When AgAs2AuMn2 (P-4m2) (using the AgCuMn2As2 cell parameters) is calculated with PBEsol, the calculated energy gap is 0.00 eV.
When CrTe4V (Imma) (under 2 GPa) is calculated with PBEsol, the density of states within about 0.4 eV of the Fermi energy is 0.712 states/eV per atom, the near-EF spin polarization is 53.68 % and the largest single-site spin moment (m_max) is 2.789 μB.
When ILi (Fm-3m) at ambient pressure is measured, the band gap is 6.0 eV. We ran B3LYP on rocksalt ILi (under 1 GPa) and found that its calculated energy gap is 5.87 eV.
We ran LDA on AlB2P3 (P-6m2) and found that its ΔHf is 0.05 eV/atom.
When Ir (Fm-3m) is measured, the volume is 14.15 Å³/atom (diffraction). When fcc Ir is calculated with PBE, the cell volume per atom is 14.4 Å³/atom.
When HfSi4TiW2 (Pm) is calculated with r2SCAN (remark: doubtful: it includes the strain energy of another functional's geometry), the ΔHf is -0.39 eV/atom.
When Ge7Si4Sn3 (R3m) ((0001) biaxial strain, ε = +1.6%) is calculated with PET-MAD-S 1.6 (machine-learned potential), the cell volume per atom is 25.0 Å³/atom.
When zincblende AsIn (F-43m) ((001) biaxial strain, ε = -4.5%) is calculated with MACE-MPA-0 (machine-learned potential), the min. optical phonon freq. at Γ (imag. as negative) is 209.7 cm^-1.
When ordered Si3.5Ge0.5C3 (R3m) is calculated with rSCAN (remark: doubtful: it includes the strain energy of another functional's geometry), the ΔHf is -0.13 eV/atom.
When Al2BiLaO6 (I-42m) is calculated with MACE-MPA-0 (machine-learned potential), the min. optical phonon freq. at Γ (imag. as negative) is -120.5 cm^-1.
When Se2Zr (P42/nmc) is calculated with GFN1-xTB (tight binding), the cell volume per atom is 23.8 Å³/atom.
When BiBrS (Pnma) is measured, the smallest direct gap is 2.25 eV (nanostructure, optical absorption). We ran HSE06@PBE on demicheleite-(Br) (BiBrS) and found that its calculated direct gap Eg,dir is 2.761 eV.
We ran r2SCAN on AgIn3Ni2 (Cmmm) and found that its volumetric mass density is 8.400 g cm⁻³, its mean nearest-neighbour (NN) spacing is 2.659 Å, its a is 5.608 Å, its lattice parameter b is 9.107 Å, its length of lattice vector c is 4.411 Å and its average nearest-neighbor distance at the 10-coordinate Ag site is 2.775 Å.
We ran PBE on Ge3PtSSe3 (R3m) and found that its volumetric mass density is 6.862 g cm⁻³, its mean nearest-neighbour (NN) spacing is 2.709 Å, its a is 3.911 Å, its length of lattice vector c is 37.38 Å and its average nearest-neighbor distance at the 6-coordinate Pt site is 2.635 Å.
We ran PBEsol on AuO2Tl (P63/mmc) (remark: doubtful) and found that its density of states within about 0.2 eV of the Fermi energy is 0.297 states/eV per atom.
When O6Pb2ReW (Fm-3m) is calculated with CHGNet 0.3.0 (machine-learned potential) (remark: without LO-TO splitting), the highest-frequency Γ mode without LO–TO splitting is 835 cm^-1.